{"formula": "orthorhombic PtSi", "sg": "Pnma", "observed": "formation enthalpy = -120 kJ/mol (298.15 K)", "xc": "PET-MAD-S 1.6 (machine-learned potential)", "heat of formation [eV atom⁻¹]": -0.69}
{"formula": "KAgO₂ (potassium silver oxide)", "sg": "P2₁/c", "xc": "MACE-MPA-0 (machine-learned potential)", "heat of formation [eV atom⁻¹]": -0.70}
{"formula": "Ti₂NbCN₂", "sg": "Immm", "xc": "DFT (PBEsol)", "heat of formation [eV atom⁻¹]": -1.45}
{"formula": "Cd₆SSe₃Te₂", "sg": "P3m1", "xc": "DFT (PBEsol)", "heat of formation [eV atom⁻¹]": -0.48}
{"formula": "In₄TeSeS₂", "sg": "Pm", "xc": "r²SCAN+D4", "remark": "doubtful: it includes the strain energy of another functional's geometry", "heat of formation [eV atom⁻¹]": -0.64}
{"formula": "ZrWC (zirconium tungsten carbide)", "sg": "P3m1", "xc": "DFT (r2SCAN)", "remark": "doubtful: it includes the strain energy of another functional's geometry", "heat of formation [eV atom⁻¹]": -0.42}
{"formula": "SnSiO4", "sg": "C2221", "xc": "DFT (PBE)", "remark": "doubtful: it includes the strain energy of another functional's geometry", "heat of formation [eV atom⁻¹]": -1.99}
{"formula": "Ta₂SnGeO₈", "sg": "I4̄", "xc": "MACE-MPA-0 (machine-learned potential)", "heat of formation [eV atom⁻¹]": -2.30}